Compound  Space group  System  Theory  Remark  Result  lab value
dimagnesium silicate (Mg2SiO4)  P-3m1  -  r2SCAN  -  a-axis lattice constant 5.939 angstrom; unit-cell edge length c 4.777 angstrom; density 3.202 g/cm³; mean NN distance 1.768 angstrom; average nearest-neighbor distance around Si (CN = 4) 1.645 angstrom  Mg2SiO4 (forsterite, Pnma): density = 3.22 g/cm³ (specific gravity)
SrAsH  P21/m  ε_biax = +1.6% in the (010) plane  HSE06  -  a-axis lattice constant 4.445 angstrom; unit cell dimension b 4.736 angstrom; unit-cell edge length c 6.577 angstrom; density 3.957 g/cm³; mean NN distance 1.946 angstrom; d_min(Sr–first shell) 2.749 angstrom  -
ordered In0.5Ga0.5P  Cmmm  at p = 1.5 GPa  r2SCAN  -  a-axis lattice constant 9.516 angstrom; unit cell dimension b 9.989 angstrom; unit-cell edge length c 3.986 angstrom; density 4.321 g/cm³; mean NN distance 2.397 angstrom; d_min(In–first shell) 2.493 angstrom  -
HfZr2TiO8  Cmm2  -  HSE06  -  a-axis lattice constant 6.752 angstrom; unit cell dimension b 6.765 angstrom; unit-cell edge length c 6.342 angstrom; density 6.154 g/cm³; mean NN distance 2.017 angstrom  -
rhombohedral elemental antimony  -  -  r2SCAN  -  a-axis lattice constant 4.339 angstrom; unit-cell edge length c 11.68 angstrom; density 6.373 g/cm³; mean NN distance 2.920 angstrom; average nearest-neighbor distance around Sb (CN = 3) 2.920 angstrom  a = 4.3, c = 11.252 Å (A7, alpha-arsenic type), density = 6.62 g/cm³ (A7)
SnPb3STe3  R3m  +2% axial strain in the [0001] direction  HSE06  -  a-axis lattice constant 4.456 angstrom; unit-cell edge length c 44.94 angstrom; density 7.446 g/cm³; mean NN distance 3.082 angstrom; d_min(Te–first shell) 3.090 angstrom; largest Te–ligand distance in the first coordination shell 3.377 angstrom  -
PtPd2MnO6  Cmmm  ε_biax = -0.75% in the (001) plane  r2SCAN  -  a-axis lattice constant 7.075 angstrom; unit cell dimension b 9.853 angstrom; unit-cell edge length c 3.207 angstrom; density 8.303 g/cm³; mean NN distance 2.002 angstrom; d_min(O–first shell) 1.942 angstrom  -
Rb2AsOF5  I4mm  -1% biaxial strain in the (110) plane  r2SCAN  -  a-axis lattice constant 5.905 angstrom; unit-cell edge length c 8.902 angstrom; density 3.819 g/cm³; mean NN distance 2.036 angstrom; d_min(Rb–first shell) 2.987 angstrom; largest Rb–ligand distance in the first coordination shell 3.146 angstrom  -
rhodium bromide (RhBr3)  C2/m  at p = 1 GPa  HSE06+D3  -  a-axis lattice constant 6.255 angstrom; unit cell dimension b 10.85 angstrom; unit-cell edge length c 6.296 angstrom; density 5.607 g/cm³; mean NN distance 2.465 angstrom; d_min(Rh–first shell) 2.464 angstrom  RhBr3 (C2/m): a = 6.27, b = 10.85, c = 6.35 Å (cell quoted from ICSD 28245, on the paper's own axes); RhBr3 (monoclinic, C2/m) at ambient pressure: density = 5.56 g/cm³
ordered In0.6Al0.4As  R3m  -  r2SCAN  -  a-axis lattice constant 4.194 angstrom; unit-cell edge length c 51.52 angstrom; density 4.906 g/cm³; mean NN distance 2.538 angstrom; d_min(Al–first shell) 2.447 angstrom; largest Al–ligand distance in the first coordination shell 2.533 angstrom  -
InMoHf2  Cmmm  -  r2SCAN  -  a-axis lattice constant 4.876 angstrom; unit cell dimension b 4.879 angstrom; unit-cell edge length c 6.710 angstrom; density 11.81 g/cm³; mean NN distance 2.913 angstrom; average nearest-neighbor distance around In (CN = 14) 3.215 angstrom  -
Ag2SrS2  I41/amd  +1% axial strain in the [110] direction  HSE06  -  a-axis lattice constant 6.177 angstrom; unit-cell edge length c 12.79 angstrom; density 5.001 g/cm³; mean NN distance 2.504 angstrom; d_min(S–first shell) 2.386 angstrom; largest S–ligand distance in the first coordination shell 2.386 angstrom  -
ordered Cd0.25Zn0.5Hg0.25Se0.25Te0.75  Cm  ε_biax = +2% in the (001) plane  HSE06  -  a-axis lattice constant 9.000 angstrom; unit cell dimension b 8.966 angstrom; unit-cell edge length c 6.138 angstrom; density 6.072 g/cm³; mean NN distance 2.640 angstrom; d_min(Te–first shell) 2.682 angstrom  -
InZrSeS  R3m  -  PBEsol  -  a-axis lattice constant 3.587 angstrom; unit-cell edge length c 24.36 angstrom; density 5.818 g/cm³; mean NN distance 2.738 angstrom  -
Heusler ScCu2In  Fm-3m  -  r2SCAN  -  a-axis lattice constant 6.361 angstrom; density 7.401 g/cm³; mean NN distance 2.755 angstrom; d_min(In–first shell) 2.755 angstrom; largest In–ligand distance in the first coordination shell 2.755 angstrom  a = 6.362 Å (MnCu2Al type)
YScNi4Ga2  P-6m2  -  r2SCAN  -  a-axis lattice constant 4.081 angstrom; unit-cell edge length c 8.461 angstrom; density 6.913 g/cm³; mean NN distance 2.494 angstrom  -
ZrSeTe  C2/m  -0.8% uniaxial strain along [100]  r2SCAN+rVV10  -  a-axis lattice constant 14.39 angstrom; unit cell dimension b 3.899 angstrom; unit-cell edge length c 6.730 angstrom; density 5.796 g/cm³; mean NN distance 2.755 angstrom; d_min(Se–first shell) 2.678 angstrom  -
ordered In0.5Al0.5P  P3m1  -0.75% axial strain in the [0001] direction  r2SCAN  -  a-axis lattice constant 4.014 angstrom; unit-cell edge length c 6.560 angstrom; density 3.696 g/cm³; mean NN distance 2.410 angstrom; d_min(P–first shell) 2.356 angstrom; largest P–ligand distance in the first coordination shell 2.549 angstrom  -
ZnTi2Ge3  Amm2  ε_biax = +1% in the (100) plane  r2SCAN  -  a-axis lattice constant 3.643 angstrom; unit cell dimension b 3.708 angstrom; unit-cell edge length c 14.11 angstrom; density 6.605 g/cm³; mean NN distance 2.618 angstrom; d_min(Ti–first shell) 2.624 angstrom  -
wurtzite carborundum  -  -  HSE06  -  a-axis lattice constant 3.071 angstrom; unit-cell edge length c 5.036 angstrom; density 3.237 g/cm³; mean NN distance 1.880 angstrom; average nearest-neighbor distance around C (CN = 4) 1.883 angstrom  a = 3.081, c = 5.039 Å (α, wurtzite), density = 3.2 g/cm³ (2H wurtzite, single crystal, X-ray density, X-ray diffraction)
TiHfN2S  I4mm  -  HSE06  -  a-axis lattice constant 3.872 angstrom; unit-cell edge length c 12.14 angstrom; density 5.224 g/cm³; mean NN distance 2.086 angstrom; average nearest-neighbor distance around S (CN = 2) 2.317 angstrom  -
β-tellurium(VI) oxide  -  -  r2SCAN  doubtful: two programs disagree under PBEsol  a-axis lattice constant 4.936 angstrom; unit-cell edge length c 13.06 angstrom; mean NN distance 1.914 angstrom; d_min(Te–first shell) 1.914 angstrom; largest Te–ligand distance in the first coordination shell 1.914 angstrom  a = 4.9, c = 13.02 Å (powder X-ray diffraction)
Pt3SnZrSe10  P3m1  at p = 1.5 GPa  r2SCAN+D3(BJ)  -  a-axis lattice constant 3.743 angstrom; unit-cell edge length c 27.10 angstrom; density 8.004 g/cm³; mean NN distance 2.578 angstrom; d_min(Sn–first shell) 2.681 angstrom; largest Sn–ligand distance in the first coordination shell 2.690 angstrom  -
Ta2Se  P4/nmm  -  r2SCAN+D3(BJ)  -  a-axis lattice constant 3.364 angstrom; unit-cell edge length c 9.907 angstrom; density 13.06 g/cm³; mean NN distance 2.717 angstrom; d_min(Ta–first shell) 2.665 angstrom; largest Ta–ligand distance in the first coordination shell 3.364 angstrom  a = 3.375, c = 9.832 Å (diffraction)
Cu3Ni  Pmmm  -  r2SCAN  -  a-axis lattice constant 2.518 angstrom; unit cell dimension b 3.517 angstrom; unit-cell edge length c 5.041 angstrom; density 9.275 g/cm³; mean NN distance 2.493 angstrom  -
PdNb2  I4/mcm  ε_biax = -2.4% in the (001) plane  r2SCAN  -  a-axis lattice constant 6.220 angstrom; unit-cell edge length c 5.249 angstrom; density 9.558 g/cm³; mean NN distance 2.618 angstrom; d_min(Pd–first shell) 2.625 angstrom; largest Pd–ligand distance in the first coordination shell 2.712 angstrom  -
CdPbSeTe  P3m1  at 4.5 GPa  r2SCAN+D3(BJ)  -  a-axis lattice constant 4.178 angstrom; unit-cell edge length c 15.71 angstrom; density 7.357 g/cm³; mean NN distance 2.758 angstrom; d_min(Pb–first shell) 2.775 angstrom; largest Pb–ligand distance in the first coordination shell 2.978 angstrom  -
Ga2AsSb  Cm  +1.5% uniaxial strain along [100]  r2SCAN  -  a-axis lattice constant 14.02 angstrom; unit cell dimension b 4.170 angstrom; unit-cell edge length c 7.209 angstrom; density 5.385 g/cm³; mean NN distance 2.514 angstrom; d_min(Sb–first shell) 2.620 angstrom  -
tungsten diarsenide (WAs2)  C2/m  +2% axial strain in the [010] direction  r2SCAN  -  a-axis lattice constant 9.048 angstrom; unit cell dimension b 3.416 angstrom; unit-cell edge length c 7.672 angstrom; density 10.74 g/cm³; mean NN distance 2.547 angstrom; d_min(W–first shell) 2.580 angstrom  WAs2 (C2/m): a = 9.079, b = 3.318, c = 7.692 Å (on the paper's own axes)
SnGdO  P4/nmm  -  PBEsol  -  a-axis lattice constant 3.934 angstrom; unit-cell edge length c 7.847 angstrom; density 7.983 g/cm³; mean NN distance 2.520 angstrom  -
TiVSiC3  P3m1  at p = 3 GPa  r2SCAN  -  a-axis lattice constant 3.146 angstrom; unit-cell edge length c 7.988 angstrom; density 3.951 g/cm³; mean NN distance 1.915 angstrom; d_min(Ti–first shell) 1.995 angstrom; largest Ti–ligand distance in the first coordination shell 2.098 angstrom  -
pyrite-type GeN2  -  at p = 20 GPa  r2SCAN  -  a-axis lattice constant 4.581 angstrom; density 6.952 g/cm³; mean NN distance 1.614 angstrom; d_min(Ge–first shell) 1.965 angstrom; largest Ge–ligand distance in the first coordination shell 1.965 angstrom; (V − V0)/V0 -6.086 %  GeN2 (Pa-3) at ambient pressure: a = 4.67 Å